Simulation summary

Q: What does LDA give for trigonal ordered In0.75Al0.25P0.25As0.75 [P3m1, no. 156]?
A: The volume is 25.6 Å³/atom.

Q: What does optB86b-vdW give for rhombohedral ordered Ba0.5Sr0.5Te [R-3m, no. 166]?
A: The lowest optical phonon frequency at Γ (imaginary shown as negative) is 81.14 1/cm.

Q: What does r²SCAN give for CaYPt4Ga2 [P-6m2]?
A: The volume is 18.9 Å³/atom.

Task: estimate the r²SCAN result for tetragonal Sn8PbSi [I-4, no. 82] (on the lattice of Sn8GeSi).
Answer: DOS within ~0.2 eV of E_F 0.017 states/eV per atom

Q: What does PBEsol+SOC give for trigonal CuAg [P-3m1, no. 164]?
A: The DOS within ~0.2 eV of E_F is 0.301 states/eV per atom.

Task: estimate the r2SCAN+D3(BJ) result for AuOCl [P-1].
Answer: formation enthalpy -0.11 eV/atom

Task: estimate the PET-OMat-S (machine-learned potential) result for NbOsBi [F-43m].
Answer: volume 21.5 Å³/atom

Task: estimate the AM05+SOC result for gamma′-TiCo3 (+1.5% biaxial strain in the (001) plane).
Answer: total magnetic moment per atom 0.67 Bohr magnetons per atom

Q: What does PET-OMAD-S (machine-learned potential) give for orthorhombic TiNbPd4 [Pmmm, no. 47]?
A: The compression modulus is 190 GPa.

Task: estimate the GFN1-xTB (tight binding) result for orthorhombic PbSi9 [Imm2, no. 44].
Answer: volume 23.5 Å³/atom

Task: estimate the r²SCAN result for rhombohedral ordered Cs0.5K0.5H [R3m, no. 160].
Answer: lattice parameter along the a axis 4.138 Å, unit-cell parameter c 21.75 Å, density ρ 2.687 g/cm3 and average nearest-neighbor distance ⟨d_NN⟩ 2.939 Å

Task: estimate the GGA-PBEsol result for Zn2PS4 [I-42m].
Answer: formation enthalpy -0.38 eV/atom

Q: What does r²SCAN give for monoclinic Sr3In2As4 [C2/m, no. 12]?
A: The volume is 30.3 Å³/atom.

In the lab, SnSe2 (P-3m1) shows a thermal conductivity of 6.9 W/(m K) (single crystal, in the basal plane, 300 K, laser flash) and a thermal conductivity of 0.9 W/(m K) (single crystal, along c, 300 K, laser flash).
Task: estimate the PET-MAD-S 1.6+D3(BJ) (machine-learned potential) result for 1T-SnSe2 [P-3m1].
Answer: lattice thermal conductivity (κ_xx + κ_yy + κ_zz)/3 at 300 K 5.519 W/mK, κ_L perpendicular to c at 300 K 7.771 W/mK, phonon thermal conductivity along the c-axis at 300 K 1.014 W/mK and average κ_L at 300 K (isotopically pure) 5.615 W/mK

Task: estimate the WC result for monoclinic CaPbO3 [C2/m, no. 12] (remark: doubtful: it includes the strain energy of another functional's geometry).
Answer: formation enthalpy -1.77 eV/atom

Task: estimate the r²SCAN result for PtRhIn2 [P4/mmm].
Answer: volume 17.0 Å³/atom

Q: What does GGA-PBEsol give for monoclinic Cd3Al3Sb2AsSe3 [Cm, no. 8]?
A: The volume is 27.3 Å³/atom.

Q: What does r²SCAN give for tetragonal ordered Cd0.6Hg0.4Se0.2Te0.8 [I-4m2, no. 119]?
A: The average electron effective mass is 0.04 mₑ.

Q: What does GGA-PBEsol give for monoclinic CoPtCu10 [C2/m, no. 12] (at 3 GPa)?
A: The calculated band-gap energy is 0.00 eV.

Task: estimate the r²SCAN result for orthorhombic Fr2TlIn3Cl6 [Amm2, no. 38] (remark: doubtful: the cells may differ in a second way, such as a distortion that only some of them made, so their differences needn't come from the stated change).
Answer: frequency of the highest optical mode at Γ in the computed cell 171.0 1/cm

Task: estimate the GGA-PBEsol result for orthorhombic Nb5Ni [Cmmm, no. 65] (+2% biaxial strain in the (001) plane, other dimensions held).
Answer: DOS within ~0.2 eV of E_F 1.046 states/eV per atom, elastic strain energy 16.69 meV/atom and mean in-plane stress (negative in compression) 7.692 GPa

Task: estimate the GGA-PBEsol result for Zr5CN4 [P-6m2].
Answer: compression modulus 230 GPa

Q: What does PET-OMat-S (machine-learned potential) give for hexagonal Ta2Ru2VN5 [P-6m2, no. 187]?
A: The volume is 10.3 Å³/atom.

Q: What does PET-OMat-S+D3(BJ) (machine-learned potential) give for wurtsalt ZnZrN2 [P3m1]?
A: The volume is 12.2 Å³/atom.